First-principles data

shandite-type Ni3Tl2S2 by derived from a Pourbaix diagram (r2SCAN, with tabulated energies of ions and oxides) => largest driving force per Ni atom to decompose in water at pH 14 from −0.2 to 0.2 V 0.23 eV
ScVO3 (space group P63mc) by r2SCAN+U => volume 11 Å³/atom
CdSb4Se4 (space group P-3m1, no. 164) by r2SCAN+D4 => magnetic moment 0.0 μB/atom
Y3AlSb4 (space group P2/m, no. 10) by r2SCAN+rVV10 => formation energy -1.0 eV/atom
PbMg2O4 (space group Fd-3m, no. 227) by r²SCAN => density 6.37 g/cm³, energy above competing phases -1 meV/atom, cohesive energy 4.64 eV/atom
Ba2SnO3 (space group P2_1/c, no. 14) by r2SCAN+rVV10 => formation energy -2.5 eV/atom
YMgPd (space group P-62m, no. 189) by r²SCAN => density 5.61 g/cm³, energy above competing phases -18 meV/atom, cohesive energy 4.00 eV/atom, states at Fermi level 0.83 per eV per atom
SrZr2NbN5 (space group P6_3/mmc, no. 194) by r²SCAN => formation energy -1.4 eV/atom
CdBr3Cl2 (space group P-1, no. 2) by r2SCAN+rVV10 => bulk modulus 15 GPa
Ac2Co3O9 (space group I23, no. 197) by HSE06 => theoretical least direct gap 2.01 eV
calcium sulfate (space group P3_121, no. 152) by r²SCAN => formation energy -2.4 eV/atom [experiment: CaSO4 (orthorhombic, Cmcm): formation enthalpy -1434.1 kJ/mol, or -2.4772 eV/atom (298 K)]
HgCdO2 (space group R-3m, no. 166) by the relaxation of a second structure type (r2SCAN+rVV10) => theoretical change of the functional's gap to the chalcopyrite form -0.87 eV, change of volume to the chalcopyrite form 4.1 %
La2VTe4 (space group Pnma, no. 62) by r2SCAN+rVV10 => magnetic moment 0.0 μB/atom
Ge3N4 (space group P-43m) by r²SCAN => density 5.57 g/cm³, energy above competing phases 184 meV/atom, cohesive energy 4.38 eV/atom [experiment: Ge3N4 (hexagonal): density 5.25 g/cm³ (powder, 298 K)]
CrHfNSe2 (space group P2_1/m, no. 11) by r2SCAN+rVV10 => largest atomic moment 2.84 μB, magnetisation 0.00 T, lead of parallel spins over the best other order -2 meV per magnetic atom
VMn3Al2C2 (space group P6_3/mmc, no. 194) by r²SCAN => lowest optical vibration at Γ 96 cm⁻¹, highest vibration at Γ, without the longitudinal shift 746 cm⁻¹
Nb12Sb4H (space group P-4m2) by r²SCAN => formation energy -0.4 eV/atom
Zr3Cu5 (space group Fmm2, no. 42) by r²SCAN (remark: the magnetic order is undecided) => magnetic moment 0.0 μB/atom
CsNaPbF6 (space group P312, no. 149) by r2SCAN+rVV10 => volume 21 Å³/atom
LaV3SiBi (space group Amm2, no. 38) by r²SCAN (remark: the magnetic order is undecided) => magnetic moment 0.1 μB/atom
In2AlO4 (space group P-3m1) by r²SCAN => volume 12 Å³/atom
YBiIn2O6 (space group P31m, no. 157) by r2SCAN+rVV10 => formation energy -2.2 eV/atom
Na3RuO4 (space group P2/c) by r²SCAN => theoretical band gap 1.5 eV
LaWO3 (space group Pnma) by HSE06 => largest atomic moment 1.22 μB, magnetisation 0.00 T, lead of parallel spins over the best other order -269 meV per magnetic atom